Simulation summary

ZnSiN2 [P3m1] (at 3 GPa) was studied in r²SCAN, where its average volume per atom equals 10.3 Å3/atom.

Within r²SCAN, Mg6SeS5 [P-62m] is found to have an average volume per atom of 18.2 Å3/atom.

Within r2SCAN+D4, MgTe [F-43m] is found to have an average volume per atom of 33.3 Å3/atom. As measured, MgTe (P63mc) has a volume of 32.42 Å³/atom (diffraction).

InAl2P2Sb [Cm] was studied in PET-OMAD-S (machine-learned potential), where its average volume per atom equals 24.5 Å3/atom.

Within r2SCAN+rVV10, TaRu5 [Cmmm] is found to have an average volume per atom of 14.1 Å3/atom.

Within MS1, CsPSSe2 [Immm] is found to have an average volume per atom of 36.7 Å3/atom.

Zr6CN5 [P-3m1] was studied in PBEsol, where its average volume per atom equals 12.0 Å3/atom.

Within PBEsol, CsYHgBr6 [P312] (at 1 GPa) is found to have an average volume per atom of 36.2 Å3/atom.

SnS2 [I-42d] was studied in LDA (remark: doubtful: it relaxed to a cell whose proportions differ from the given one's by over 8%), where its average volume per atom equals 25.1 Å3/atom.

K2CdGeS4 [I-4] was studied in r2SCAN+SOC, where its average volume per atom equals 27.0 Å3/atom.

Within r²SCAN, TiMoGeC3 [P3m1] (+1.6% biaxial strain in the (0001) plane) is found to have an average volume per atom of 12.9 Å3/atom.

TiPtAl [P63/mmc] was studied in MS0, where its average volume per atom equals 15.1 Å3/atom.

Within HSE06, Li4OBr2 [I4/mmm] (+2.25% uniaxial strain along [110]) is found to have an average volume per atom of 15.2 Å3/atom.

Within r²SCAN, IrNiCu4 [P4/mmm] is found to have an average volume per atom of 11.8 Å3/atom.

Zn2Y [P6/mmm] was studied in r²SCAN, where its average volume per atom equals 19.9 Å3/atom.

Hf3ZrC4 [Pm-3m] was studied in MS-PBEl, where its average volume per atom equals 12.6 Å3/atom.

Within PBEsol, AgPdGa [P-6m2] is found to have an average volume per atom of 15.5 Å3/atom.

In5P2As3 [C2] was studied in PBEsol, where its average volume per atom equals 27.0 Å3/atom.

HfZrO4 [P-4m2] (1 + 1 superlattice) was studied in r²SCAN, where its average volume per atom equals 11.2 Å3/atom.

NaH2N [P-421m] (-0.5% biaxial strain in the (001) plane) was studied in r2SCAN+D3(BJ), where its average volume per atom equals 9.2 Å3/atom. As measured, unstrained NaH2N (Fddd) has a volume of 11.79 Å³/atom (diffraction).

Within MACE-MPA-0 (machine-learned potential), RbLiZnSe2 [I-4m2] is found to have an average volume per atom of 25.6 Å3/atom.

Ti6SeO5 [P-62m] was studied in PBEsol, where its average volume per atom equals 10.6 Å3/atom.

1T-HfS2 was studied in rev-vdW-DF2, where its average volume per atom equals 22.2 Å3/atom.

BaB2PbO6 [R-3] (+2% biaxial strain in the (10-10) plane) was studied in r²SCAN, where its average volume per atom equals 14.0 Å3/atom.

BaCO3 [R3m] (+0.5% biaxial strain in the (0001) plane) was studied in WC, where its average volume per atom equals 14.7 Å3/atom. In experiments on unstrained BaCO3 (Pnma), the volume is 15.19 Å³/atom (diffraction).

Within LDA, ScCu4In [F-43m] is found to have an average volume per atom of 13.6 Å3/atom.

MnRe3Ga4Si4 [I4mm] (+3% uniaxial strain along [110]) was studied in PET-MAD-S 1.6 (machine-learned potential), where its average volume per atom equals 13.5 Å3/atom.

Within r²SCAN, InGa2PAs2 [P3m1] is found to have an average volume per atom of 23.7 Å3/atom.

Within HSE06, NaCu2PSe2S2 [Fmm2] is found to have an average volume per atom of 20.9 Å3/atom.

Nb3S2 [I4/mmm] was studied in BEEF-vdW, where its average volume per atom equals 18.3 Å3/atom.

Within LDA, Ta2CSe2 [R-3m] is found to have an average volume per atom of 16.5 Å3/atom.

BaCa2LaNi [P4/mmm] was studied in OFR2, where its average volume per atom equals 36.0 Å3/atom.